DFT results

Formula & Space group & System & Method & Mean atomic volume [Å³/atom] & experiment \\
\hline
orthorhombic Rb$_3$AuCl$_2$ & Immm & - & SG4 & 38 & - \\
orthorhombic ScAsO$_4$ & Cmmm & - & MACE-MPA-0 (machine-learned potential) & 11 & - \\
hexagonal MnAu$_5$ & P$\bar{6}$2m & pressure: 9 GPa & HSE06 hybrid DFT & 16 & - \\
monoclinic CsRb$_2$InBr$_2$Cl$_2$ & P2/m & - & PET-OMat-S (machine-learned potential) & 41 & - \\
trigonal MgZn$_3$Se$_2$Te$_2$ & P3m1 & pressure: 8 GPa & r2SCAN meta-GGA & 24 & - \\
tetragonal GdCoSi & P4/nmm & - & DFT (PBEsol) & 17 & - \\
A15 Nb$_3$Pt & Pm$\bar{3}$n & - & DFT-LDA & 17 & volume = 17.13 Å³/atom (diffraction) \\
tetragonal Cu$_2$FeCl$_4$ & I$\bar{4}$2m & - & HSE03 & 24 & - \\
trigonal Cd$_2$BeSSe$_2$ & P3m1 & - & DFT (PBEsol) & 23 & - \\
rhombohedral In$_4$GaP$_3$Sb$_2$ & R3m & - & DFT (PBEsol) & 28 & - \\
cubic MgRuRhSi & F$\bar{4}$3m & - & DFT (PBEsol) & 13 & - \\
Fe3Ge & Fm-3m & - & r2SCAN+rVV10 & 12 & Fe3Ge (P63/mmc): volume = 12.21 Å³/atom (diffraction) \\
Pb3CdS2Se2 & R3m & - & HISS & 26 & - \\
rutile VO$_2$ & P4$_2$/mnm & - & DFT (PBEsol) & 10 & volume = 9.77 Å³/atom (diffraction) \\
MnCo2Sn & Fm-3m & +1.5% uniaxial strain along [110] & DFT (PBEsol) & 13 & unstrained MnCo2Sn (Fm-3m): volume = 13.57 Å³/atom (diffraction) \\
orthorhombic LaScO$_3$ & - & biaxially strained by -0.8% in the (001) plane & SevenNet-0 (machine-learned potential) & 13 & unstrained LaScO3 (Pnma): volume = 13.31 Å³/atom (diffraction) \\
tetragonal SiGe & P$\bar{4}$m2 & - & DFT-LDA & 21 & - \\
cubic Ag$_3$VTe$_4$ & P$\bar{4}$3m & biaxially strained by -1% in the (110) plane & r2SCAN meta-GGA & 33 & - \\
monoclinic Mg$_3$Zn$_3$GeO$_8$ & C2/m & - & r2SCAN+D3(BJ)-ATM & 10 & - \\
rhombohedral Sc$_2$Cu$_3$Ga & R$\bar{3}$m & - & PET-OMat-S (machine-learned potential) & 16 & - \\
rutile TiO2 & P42/mnm & - & DFT-LDA & 10 & volume = 10.38 Å³/atom (diffraction) \\
InGa4AsSb4 & R3m & - & BEEF-vdW & 31 & - \\
cubic Co$_3$PtSi$_8$ & Pm$\bar{3}$m & - & DFT (PBEsol) & 13 & - \\
orthorhombic Mg$_2$Zn$_2$S$_3$Te & Amm2 & pressure: 2 GPa & PET-OMat-S (machine-learned potential) & 23 & - \\
monoclinic LuVS$_4$ & C2/c & - & r2SCAN meta-GGA & 20 & - \\
monoclinic Sn$_6$STe$_5$ & C2/m & - & optB88-vdW & 33 & - \\
rhombohedral La$_2$PtSe & R$\bar{3}$m & - & r2SCAN+SOC & 29 & - \\
monoclinic Lu$_3$CuAg$_2$O$_6$ & C2/m & - & HSE06 hybrid DFT & 15 & - \\
tetragonal Li$_2$ZnGeTe$_4$ & I$\bar{4}$2m & - & MACE-MPA-0 (machine-learned potential) & 30 & - \\
orthorhombic Sn$_3$HgS$_4$ & Cmmm & - & r2SCAN meta-GGA & 24 & - \\
tetragonal HfTiCu$_4$In$_2$ & P4/mmm & - & AM05 & 15 & - \\
orthorhombic Y$_2$NiAg & Amm2 & - & AM05 & 22 & - \\